Within AM05, the bcc strontium(311) surface (8.0 Å film) is found to have a work function φ of 0.9 eV. Experiment gives Sr (Fm-3m) a work function of 2.59 eV (experimental value quoted from Michaelson's 1977 compilation).